{"compound": "PdPtMg2", "space_group": "I4/mmm", "method": "WC", "density of states within about 0.2 eV of the Fermi level [states/eV per atom]": 0.230, "mean Fermi velocity [10⁵ m/s]": 10.34}
{"compound": "ordered Sc0.75Ga0.25N", "space_group": "Cmmm", "method": "r2SCAN", "volume [Å³/atom]": 10.9}
{"compound": "Zn3LiPt2Zr3", "space_group": "P-62m", "system": "cell parameters taken from Zr3Pt2PdZn3", "method": "HISS", "computed band gap [eV]": 0.00}
{"compound": "Au2SrBa4S4O4", "space_group": "Immm", "method": "r2SCAN", "energy of formation [eV/atom]": -1.75}
{"compound": "Ga2AgSc3", "space_group": "P4/mmm", "method": "HSEsol", "computed band gap [eV]": 0.00}
{"compound": "CdZn2W3Ge6", "space_group": "Fmmm", "method": "PBEsol", "density of states within about 0.4 eV of the Fermi level [states/eV per atom]": 0.625}
{"compound": "BSi2P", "space_group": "I-42d", "system": "at 4 GPa", "method": "vdW-DF3-opt1", "lowest optical phonon at the zone centre (negative if imaginary) [cm⁻¹]": 195.4}
{"compound": "ZnCu2I2Cl2", "space_group": "Cmm2", "method": "PBEsol", "volume [Å³/atom]": 25.4}
{"compound": "ordered Mg0.5Cd0.5S", "space_group": "I-42d", "method": "PBEsol", "static permittivity": 7.9}
{"compound": "Zn2MgSe3", "space_group": "I-4m2", "system": "ε_biax = -2% in the (001) plane", "method": "HSE06", "computed smallest direct gap [eV]": 2.773}
{"compound": "Sr2AlBiO6", "space_group": "I4/m", "method": "WC", "remark": "doubtful: it includes the strain energy of another functional's geometry", "energy of formation [eV/atom]": -2.31}
{"compound": "B6Ge", "space_group": "R-3m", "method": "AM05", "density of states within about 0.4 eV of the Fermi level [states/eV per atom]": 0.140}
{"compound": "WNbGe2Si2", "space_group": "C2/m", "method": "r2SCAN", "volume [Å³/atom]": 14.8}
{"compound": "Bi2GeO5", "space_group": "Cmc2_1", "system": "ε_biax = +2% in the (001) plane", "method": "PBEsol", "static permittivity": 38.1}
{"compound": "Ni2AgMo", "space_group": "I-4m2", "method": "PBEsol", "volume [Å³/atom]": 13.0}
{"compound": "Sr2Ba2AsSe2I", "space_group": "P2/m", "method": "B3LYP", "volume [Å³/atom]": 37.8}
{"compound": "ordered LaBr2I0.5Cl0.5", "space_group": "Amm2", "system": "under 2 GPa pressure", "method": "LDA", "computed smallest direct gap [eV]": 2.251}
{"compound": "wurtzite boron phosphide", "method": "PET-OMAD-S (machine-learned potential)", "shear modulus (Hill average) [GPa]": 137.6, "Young's modulus (Hill average) [GPa]": 321.9, "Poisson's ratio (Hill average)": 0.170, "longitudinal speed of sound in a polycrystal [km/s]": 10.73, "transverse speed of sound in a polycrystal [km/s]": 6.770, "elastic Debye temperature [K]": 981.1, "experimental value": "BP (F-43m): shear modulus 136 GPa, Young's modulus 362 GPa (polycrystal, nanoindentation), Poisson's ratio 0.19, Debye temperature 950 K (calorimetric, T→0 limit from published cryogenic heat capacities)"}
{"compound": "RaP2O6", "space_group": "P-31m", "method": "r2SCAN+D3(BJ)", "volume [Å³/atom]": 12.1}
{"compound": "CrB-type yttrium monosilicide", "system": "[100] axis strained by +1.6%, remaining dimensions unchanged", "method": "OFR2", "computed band gap [eV]": 0.00, "experimental value": "unstrained YSi (Cmcm): band gap 0 eV (metallic, no gap)"}
{"compound": "AlRuMnW", "space_group": "F-43m", "method": "HSE06", "density of states within about 0.2 eV of the Fermi level [states/eV per atom]": 0.065, "shear modulus (Hill average) [GPa]": 164.7, "Young's modulus (Hill average) [GPa]": 412.2, "elastic constant C11 [GPa]": 487.0, "elastic constant C12 [GPa]": 171.4, "elastic constant C44 [GPa]": 169.4}
{"compound": "Mg2Ag2Ga2Se3S3", "space_group": "P1", "method": "optB86b-vdW", "energy of formation [eV/atom]": -0.78}
{"compound": "Ru2Si", "space_group": "Fm-3m", "method": "HSE06", "remark": "without LO-TO splitting", "top optical phonon [cm-1]": 405}
{"compound": "In4SbN3", "space_group": "Pm-3m", "method": "r2SCAN", "volume [Å³/atom]": 17.3}